At the PBE+D4 level, Cs2Ba3Sr3 [R3m] (+1% uniaxial strain along [0001]) shows an average DOS within approximately ±0.2 eV of the Fermi level of 1.645 states/eV per atom.
According to GLLB-SC, ordered Mg0.25Cd0.5Hg0.25Se [Pmm2, no. 25] (under uniaxial strain of -1.5% in the [010] direction) has an electron effective mass of 0.11 mₑ.
At the GFN1-xTB (tight binding) level, SnBi2Te4 [I-4m2] (+0.5% uniaxial strain along [001]) shows an atomic volume of 30.5 Å^3/atom.
At the PET-OMAD-S (machine-learned potential) level, ordered Sc0.25In0.25Al0.5N [P2/m, no. 10] shows a formation energy per atom of -1.07 eV/atom.
At the AM05 level, Cs2 N2 S1 Zn3 [P6/mmm, no. 191] shows a formation energy per atom of -0.14 eV/atom.
According to PBE, Co1 Er1 Pb1 [P63mc, no. 186] has a formation energy per atom of -0.19 eV/atom.
At the SevenNet-0 (machine-learned potential) level, PbTiO2Te [P4/mmm] shows an atomic volume of 18.5 Å^3/atom.
According to PBEsol, C1 Cr2 N1 [R-3m, no. 166] (ferromagnetic configuration) has an average DOS within approximately ±0.4 eV of the Fermi level of 0.844 states/eV per atom, a degree of spin polarisation around EF of 41.22 % and a maximum local spin moment of 1.444 Bohr magnetons.
According to PBEsol, C2 N3 Nb5 [C2/m, no. 12] has an atomic volume of 10.7 Å^3/atom.
At the PBEsol level, CaZrCd4Sb4 [P2/m] (-1% biaxial strain in the (001) plane) (remark: doubtful) shows an average DOS within approximately ±0.2 eV of the Fermi level of 0.372 states/eV per atom.
According to GFN1-xTB (tight binding), Mo1 S1 Se1 [P63mc, no. 186] (remark: doubtful: it relaxed to a cell whose proportions differ from the given one's by over 8%) has an atomic volume of 18.9 Å^3/atom.
According to CHGNet 0.3.0 (machine-learned potential), vanadium(IV) oxide [Fd-3m, no. 227] has an elastic stiffness c11 of -12.91 GPa, an elastic stiffness c12 of 66.57 GPa and an elastic stiffness c44 of 29.16 GPa.
At the revPBE level, MoAl [R-3m] shows a calculated Eg of 0.00 eV.
At the MACE-MPA-0 (machine-learned potential) level, NdCoAuSi3 [P-6m2] (remark: not the ground state; without LO-TO splitting) shows a highest phonon wavenumber at q = 0 (without LO–TO splitting) of 386 cm⁻¹.
According to r2SCAN, C1 Ge1 Sn2 [P-4m2, no. 115] (under 2 GPa pressure) has an atomic volume of 21.4 Å^3/atom.
At the GW (G₀W₀@PBE) level, 2H-stannic sulfide shows a calculated Eg (direct) of 2.499 eV. Experimentally, it has a smallest direct gap of 2.88 eV (optical measurement).